## KZnP (P63/mmc), neutral Zn vacancy, under -1% of biaxial strain in the (0001) plane, 24-atom cell
PBE results
remark: doubtful
M_tot per cell: 0.175 μB
largest on-site spin moment: 0.019 μB

## MoNbTi2N4 (P-3m1, #164), neutral V_Mo, 32-atom cell, from the pure elements
LAK results
remark: doubtful: it includes the strain energy of another functional's geometry
formation energy E_f: 1.8 eV

## ilmenite-type NbNaO3 (R-3, #148), (10-11) face, 4.4 Å film
PBE results
theoretical E_g: 3.8 eV
experiment: bulk NbNaO3 (Pbcm): band gap 3.28 eV (approximate)

## TiTaSi4 (C2), Sb substituting for Si (site 1 of 4), 1 in 20
r²SCAN+SOC results
DOS within ~0.4 eV of E_F: 0.423 states/eV per atom

## Sc6GaY3N10 (Pm, #6)
TPSS results
remark: doubtful: it includes the strain energy of another functional's geometry
formation energy from the elements: -1.7 eV per atom

## ScBiSb2Se2Te4, sheet
PBE results
formation energy from the elements: -0.5 eV per atom

## ordered W0.75Mo0.25SeTe0.75S0.25 (Pm, #6)
PBE+D3(BJ) results
volume per atom: 21 Å³ per atom

## NbTa2N3 (P-62c, #190), (10-10) face, 9.0 Å film
r²SCAN results
workfunction: 4.5 eV

## Pt2In3Ga (P-4m2), neutral In vacancy (site 2 of 3), 24-atom cell, from the pure elements
PET-MAD-S 1.6 (machine-learned potential) results
formation energy E_f: 1.7 eV

## Mg2CdZnO4 (P4mm), (110) surface, 11.0 Å film
PBEsol results
conduction band minimum below the vacuum level: 3.6 eV

## SnZnCdO4 (Pmma, #51)
HSE06@PBE results
theoretical largest energy gap near the Fermi level: 2.002 eV
theoretical ε(lowest unoccupied) − ε(highest occupied): 2.002 eV

## PbCdSSe (R3m), (11-20) surface, 8.0 Å film
LDA results
surface energy γ: 0.4 J/m^2

## InGaSSe (R3m), sheet, 1 layer
PBE+D3 results
formation energy from the elements: -0.5 eV per atom

## SnPb2HgS4 (P2/m, #10)
PBEsol results
DOS within ~0.4 eV of E_F: 0.176 states/eV per atom
maximum zone-centre phonon frequency ω_max of the modelled cell: 236.1 cm^-1

## ordered Hf0.5Zr0.5O2 (P2_1/m, #11), (010) face, 5.4 Å film
PBE results
surface energy γ: 1.6 J/m^2

## YCl3 (C2/m, #12)
r²SCAN+D3(BJ) results
volume per atom: 30 Å³ per atom
experiment: volume 31.05 Å³/atom (diffraction)